Crystal  Space group  Case  Method  Remark  Result  lab value
B$_{13}$Si$_{2}$  R$\bar{3}$m, no. 166  -  PET-OMAD-S (machine-learned potential)  -  C$_{44}$ 75.19 GPa; Poisson's ratio ν$_{H}$ in the Hill approximation 0.234; isotropic aggregate V$_{P}$ 10.40 km s⁻¹; isotropic aggregate V$_{S}$ 6.128 km s⁻¹; Θ$_{D}$ (elastic) 972.0 K  -
MoFeGa2Ge2  P-4m2  -  PET-OMat-S (machine-learned potential)  -  formation energy per atom 0.0 eV atom⁻¹  -
ordered PbGe$_{0.5}$Si$_{2.5}$  Cmm2, no. 35  -  PET-OMat-S (machine-learned potential)  -  average volume per atom 25 Å³ per atom  -
TaTiCo6  P4/mmm  -  DFT-PBE  doubtful  magnetization M 0.5 μ_B/atom  -
marcasite FeS2  Pnnm  +1.6% uniaxial strain along [001]  DFT-PBE  -  average volume per atom 14 Å³ per atom  unstrained FeS2 (Pnnm): volume = 13.61 Å³/atom (diffraction)
InOCl  -  two-dimensional crystal, biaxially strained in plane by -1.2%  DFT-PBE  -  softest optical mode frequency at q = 0 (negative if unstable) 67.71 cm-1  -
NbMo$_{2}$S$_{3}$Se$_{3}$  P3m1, no. 156  -  GFN1-xTB (tight binding)  doubtful: it relaxed to a cell whose proportions differ from the given one's by over 8%  average DOS within approximately ±0.2 eV of the Fermi level 0.562 states/eV per atom  -
PtSTe  R3m, no. 160  -  PBE+D3(BJ)  -  average DOS within approximately ±0.2 eV of the Fermi level 0.598 states/eV per atom; mean carrier speed at the Fermi energy 3.326 10⁵ m/s  -
ZrSi2O6  C2  -  DFT-PBEsol  -  average volume per atom 16 Å³ per atom  -
Bi$_{2}$Se$_{2}$Te  -  two-dimensional crystal, biaxially strained in plane by -2%  DFT-PBE  -  mean NN distance 2.948 Å; thickness excluding van der Waals radii 7.461 Å; shortest center-to-vertex distance in the Te coordination polyhedron 3.246 Å; longest Te–X distance (X = first-shell neighbor) 3.246 Å  -
ZrWSiN  R3m, no. 160  -  DFT (r2SCAN)  -  average DOS within approximately ±0.2 eV of the Fermi level 0.599 states/eV per atom; mean carrier speed at the Fermi energy 3.481 10⁵ m/s  -
B4 MgO  -  -  DFT-PBEsol  -  lattice parameter along the a axis 3.301 Å; lattice constant c 5.014 Å; crystal density 2.829 g/cc; mean NN distance 1.974 Å; shortest interatomic distance involving Mg 1.974 Å  MgO (Fm-3m): density = 3.579 g/cm³ (single crystal, 298 K)
NiAg  P4/mmm, no. 123  -  DFT (LDA)  -  average volume per atom 13 Å³ per atom  -
Sr$_{2}$ZrNbO$_{6}$  P4/mmm, no. 123  -  DFT-PBEsol  -  crystal density 5.581 g/cc; mean NN distance 2.193 Å; lattice parameter along the a axis 4.074 Å; lattice constant c 8.164 Å; mean distance between the niobium site and the 4 closest atoms 2.017 Å  -
RuCoSn$_{2}$  P2$_{1}$, no. 4  (010) plane strained biaxially by -1%  DFT-PBE  doubtful  average DOS within approximately ±0.2 eV of the Fermi level 0.523 states/eV per atom; spin polarization near the Fermi level -49.74 %  -
ZrWSe2Te2  P3m1  -  PET-OMat-S (machine-learned potential)  doubtful: it includes the strain energy of another functional's geometry  formation energy per atom -0.6 eV atom⁻¹  -
W$_{6}$AlSiC$_{4}$  P$\bar{6}$m2, no. 187  [1$\bar{1}$00] axis strained uniaxially by -2%  DFT-PBEsol  -  lattice parameter along the a axis 3.023 Å; lattice constant c 18.00 Å; crystal density 13.88 g/cc; mean NN distance 2.206 Å; shortest center-to-vertex distance in the W coordination polyhedron 2.080 Å; longest W–X distance (X = first-shell neighbor) 2.195 Å  -
ZrMoC$_{2}$  R$\bar{3}$m, no. 166  [0001] axis strained uniaxially by -3.6%  DFT-PBE  -  lattice parameter along the a axis 3.219 Å; lattice constant c 15.10 Å; crystal density 7.764 g/cc; mean NN distance 2.224 Å; shortest center-to-vertex distance in the Zr coordination polyhedron 2.288 Å; longest Zr–X distance (X = first-shell neighbor) 2.288 Å  -
ZnCd$_{2}$WN$_{4}$  Pc, no. 7  (001) plane strained biaxially by +1.5%  DFT (r2SCAN)  -  average volume per atom 14 Å³ per atom  -
H4MgZnO4  C2/m  +1.5% uniaxial strain along [010]  PBE+D3(BJ)  without LO-TO splitting  maximum zone-center phonon frequency (no LO-TO splitting) 3705 cm-1  -
Nb3V3As2  R32  +1.6% uniaxial strain along [11-20]  DFT-PBE  doubtful  average DOS within approximately ±0.2 eV of the Fermi level 0.571 states/eV per atom  -
WMo3Te8  P-6m2  +3% uniaxial strain along [0001], other dimensions held  rev-vdW-DF2  -  mean NN distance 2.735 Å; shortest center-to-vertex distance in the Mo coordination polyhedron 2.734 Å; longest Mo–X distance (X = first-shell neighbor) 2.734 Å  -
TiGeC$_{2}$  P6$_{3}$mc, no. 186  -  DFT (LDA)  -  electron effective mass 0.53 m_0  -
NbWS$_{4}$  P$\bar{6}$m2, no. 187  -  PBE+D3(BJ)  -  average DOS within approximately ±0.2 eV of the Fermi level 0.422 states/eV per atom  -